Computed values

SevenNet-l3i5 (machine-learned potential) run on tetragonal ordered Zr0.5Ti0.5O2 (P-4m2) finished: volume = 10.9 Å³/atom
DFT-PBE run on Ni3FeGaGe3 (Pmc21) finished: volume = 13.7 Å³/atom
GFN1-xTB (tight binding) run on hexagonal SnGe2 (P-6m2), +1% equibiaxial strain in (0001) finished: volume = 27.3 Å³/atom
SevenNet-0 (machine-learned potential) run on B-Ta2O5, +2.4% equibiaxial strain in (001) finished: volume = 12.8 Å³/atom; vs experimental value: unstrained Ta2O5 (Pmmm): volume = 12.73 Å³/atom (diffraction)
MACE-MPA-0 (machine-learned potential) run on cubic Ba2SrIrO6 (Fm-3m) finished: volume = 16.3 Å³/atom; vs experimental value: Ba2SrIrO6 (R-3m): volume = 15.63 Å³/atom (298 K, diffraction)
PET-MAD-S 1.6 (machine-learned potential) run on cubic AlRe3 (Fm-3m) finished: volume = 14.4 Å³/atom
PBE+rVV10L run on SnPb3Ge4 (P-43m) finished: volume = 32.2 Å³/atom
MEAM (force field) run on orthorhombic FeMnNi (Fmm2), uniaxial [100] strain of +2% finished: volume = 11.8 Å³/atom
DFT-PBE run on orthorhombic BaSrRu2O6 (Imm2) finished: volume = 12.9 Å³/atom
PET-OMat-S (machine-learned potential) run on CdZnTe2 (P3m1) finished: volume = 32.9 Å³/atom
DFT-PBEsol run on triclinic Sb5Al3P4As4 (P1) finished: volume = 24.3 Å³/atom
DFT-PBE run on CsCl-type TaMo finished: volume = 16.8 Å³/atom
MACE-MPA-0 (machine-learned potential) run on orthorhombic ZrGe2O6 (C222) finished: volume = 19.9 Å³/atom
PBE+D3(BJ) run on hexagonal TaRe3S6Te2 (P-6m2) finished: volume = 19.0 Å³/atom
DFT-PBEsol run on tetragonal Re3Mn3In2C2 (P4mm), -0.5% equibiaxial strain in (110) (remark: not the ground state) finished: volume = 13.0 Å³/atom
MACE-MPA-0 (machine-learned potential) run on tetragonal Pb2HfTiO6 (P4/mmm), 5 GPa finished: volume = 13.1 Å³/atom
DFT-PBE run on BaCdSb2 (I4/mmm) finished: volume = 32.7 Å³/atom
PBE+D3(BJ) run on orthorhombic SeO2 (Pmc21), +2% equibiaxial strain in (001) finished: volume = 15.0 Å³/atom; vs experimental value: unstrained SeO2 (P42/mbc): volume = 14.65 Å³/atom (173 K, diffraction)
DFT (LDA) run on orthorhombic MnFeCo3Ni3 (Pmmm) finished: volume = 10.1 Å³/atom
PET-OMat-S (machine-learned potential) run on 211 MAX phase V2AlC finished: volume = 12.0 Å³/atom
rigid-ion Morse (force field) run on rhombohedral MgAl2SnO6 (R32), 4 GPa finished: volume = 9.4 Å³/atom
PET-OMAD-S+D3(BJ) (machine-learned potential) run on tetragonal ordered Ge2.5Si0.5N4 (I-4), -3% equibiaxial strain in (100) finished: volume = 10.6 Å³/atom
DFT (r2SCAN) run on Ti3VO8 (Cm), -3% biaxial strain in the (001) plane finished: volume = 11.5 Å³/atom
DFT (LDA) run on rhombohedral ordered In0.5Sc0.5N (R3m) finished: volume = 14.6 Å³/atom